SnGe3Si2N8 (space group Pm), -0.5% biaxial strain in the (001) plane by DFT-PBE → lattice constant a 7.927 angstrom, unit-cell edge length b 3.095 angstrom, unit-cell parameter c 8.080 angstrom, crystal density 4.774 g cm⁻³, average nearest-neighbor distance 1.815 angstrom, shortest bond length from N to its first coordination sphere 1.759 angstrom
cubic NaSrIn3P4 (space group P-43m) by PBE+D4 → electron effective mass 0.05 m0
CuAu-ordered GaAs0.5P0.5, under biaxial strain of -4.5% in the (001) plane, other dimensions fixed by DFT-PBEsol → mh* (harmonic average over directions) 0.178 m0, total energy per atom referenced to zero strain 54.21 meV atom⁻¹, mean in-plane normal stress in the tension-positive convention -9.798 GPa
TiSnSSe3, free-standing 2D crystal, uniaxial strain of -1% parallel to the shortest primitive vector by PET-OMAD-S (machine-learned potential) → lowest optical-branch frequency at the BZ center (negative for an imaginary mode) 51.03 1/cm
monoclinic ordered CoGe0.5Si0.5 (space group P21), +0.75% axial strain in the [100] direction by DFT-r2SCAN → maximum first-shell Ge–neighbour separation r_max 2.820 angstrom, average transverse strain -0.225 %
tetragonal Mg4SSeTe2 (space group P-42m), under biaxial strain of +1% in the (001) plane, other dimensions fixed by SCAN → calculated band gap 2.27 eV
monoclinic ZrMoS4 (space group Cm), in the unit cell of TiMoS4 by r2SCAN+D3(BJ) → average nearest-neighbor distance 2.422 angstrom, ⟨d⟩ from the Zr site to its 6 NNs 2.511 angstrom
tetragonal LaNbSe4 (space group I41/a), (001)-plane biaxial strain: -1% by DFT-PBE → lattice constant a 6.679 angstrom, unit-cell parameter c 15.44 angstrom, crystal density 5.281 g cm⁻³, average nearest-neighbor distance 2.533 angstrom, shortest bond length from Nb to its first coordination sphere 2.422 angstrom, maximum first-shell Nb–neighbour separation r_max 2.422 angstrom
ScAsSe2Te, free-standing 2D crystal, in the unit cell of ScSbSe2Te by DFT-PBE (remark: doubtful) → EA 4.66 eV
monoclinic SnTiS2Se2 (space group P2/m), in the unit cell of SnHfS2Se2 by PBE+D3(BJ) → lowest optical-branch frequency at the BZ center (negative for an imaginary mode) -75.90 1/cm
hexagonal VMoN2 (space group P-6m2) by DFT-PBEsol → density of electronic states g(E) within roughly 0.2 eV on either side of the Fermi level 0.523 states/eV per atom
trigonal CsRbZrF6 (space group P-3m1), uniaxial ε_[1-100] = +1.5%, ε⊥ = 0 by DFT-PBEsol → total energy per atom referenced to zero strain 0.054 meV atom⁻¹, uniaxial stress (+ tensile, − compressive) 0.604 GPa
HfMo5N6 (space group P-6m2) by DFT-PBEsol → mean atomic volume 10.1 Å³ per atom
orthorhombic BaCaTi2O6 (space group Pmm2), uniaxial ε_[010] = +4.5%, ε⊥ = 0 by HSE03 → calculated band gap 3.06 eV
trigonal MoVS2Te2 (space group P3m1) by DFT (LDA) → density of electronic states g(E) within roughly 0.2 eV on either side of the Fermi level 0.437 states/eV per atom, near-EF spin polarization -32.87 %, maximum local spin moment 0.502 μ_B
monoclinic Ge2InSbTe5 (space group Cm), in the unit cell of Ge2BiSbTe5 by DFT-PBEsol → average nearest-neighbor distance 2.838 angstrom, ⟨d⟩ from the In site to its 6 NNs 3.028 angstrom
ZrNbN2 (space group P4/mmm), -1% uniaxial strain along [110] by DFT-PBE → lowest optical-branch frequency at the BZ center (negative for an imaginary mode) 137.3 1/cm
rutile TiO2 by DFT-PBEsol → ΔHf -3.13 eV/atom [lab value: formation enthalpy -218 kcal/mol (rutile, 298 K)]
galena (PbS) by DFT-r2SCAN → mean atomic volume 26.4 Å³ per atom [lab value: volume 25.86 Å³/atom (120 K, diffraction)]
tetragonal BaMgHfZrO6 (space group I-4) by DFT-r2SCAN → crystal density 6.654 g cm⁻³, average nearest-neighbor distance 2.161 angstrom, lattice constant a 5.651 angstrom, unit-cell parameter c 8.241 angstrom, ⟨d⟩ from the Mg site to its 4 NNs 2.237 angstrom
MgZnO2 (space group Cm) by BLYP (remark: doubtful) → mh* (harmonic average over directions) 0.977 m0
orthorhombic CrZn2Te3 (space group Imm2), under an applied pressure of 6 GPa by DFT-PBE → mean atomic volume 26.7 Å³ per atom
rhombohedral Mn2FeTe3 (space group R32), (0001)-plane biaxial strain: -2.25% by PET-OMat-S (machine-learned potential) → mean atomic volume 21.5 Å³ per atom
stannite Cu2HgGeS4, (001)-plane biaxial strain: +1.5% by HSE03 → calculated band gap 0.77 eV [lab value: unstrained Cu2HgGeS4 (high-temperature orthorhombic, Pmn21): band gap 1.6 eV]